DFT results

When TlRbGeCl$_{5}$Br (Imm2) is calculated with GGA-PBEsol, the average volume per atom is 27 Å^3/atom.
We ran PET-OMat-S (machine-learned potential) on AuRbO$_{2}$ (Cmcm) and found that its average volume per atom is 23 Å^3/atom. In experiments on it, the volume is 20.89 Å³/atom (diffraction).
When Y3ScO (Pm-3m) is calculated with DFT-LDA, the average volume per atom is 21 Å^3/atom.
When AuAs3O8 (C2/m) is calculated with AM05 (remark: doubtful: it relaxed to a cell whose proportions differ from the given one's by over 8%), the average volume per atom is 14 Å^3/atom.
When AlCoVLi (F$\bar{4}$3m) (-1.2% biaxial strain in the (001) plane) is calculated with vdW-DF-cx, the average volume per atom is 12 Å^3/atom.
When In$_{2}$Pt$_{2}$Ba (I4/mmm) is calculated with HSE12, the average volume per atom is 24 Å^3/atom.
When IrTa$_{8}$ (I4/mmm) is calculated with GGA-PBEsol, the average volume per atom is 17 Å^3/atom.
When Ga$_{2}$ReMnSi$_{2}$ (Imma) is calculated with SOGGA11, the average volume per atom is 14 Å^3/atom.
We ran GGA-PBEsol on Sb$_{3}$AlNAs$_{3}$ (Cm) (-3% biaxial strain in the (001) plane) and found that its average volume per atom is 23 Å^3/atom.
We ran CHGNet 0.3.0 (machine-learned potential) on Sn$_{2}$Co (I4/mcm) and found that its average volume per atom is 19 Å^3/atom. In experiments on it, the volume is 18.42 Å³/atom (diffraction).
We ran HSE on Sr2ZnCd3Al2Si2 (C2) and found that its average volume per atom is 23 Å^3/atom.
When Ag3Cu (Pm-3m) is calculated with GGA-PBEsol, the average volume per atom is 15 Å^3/atom.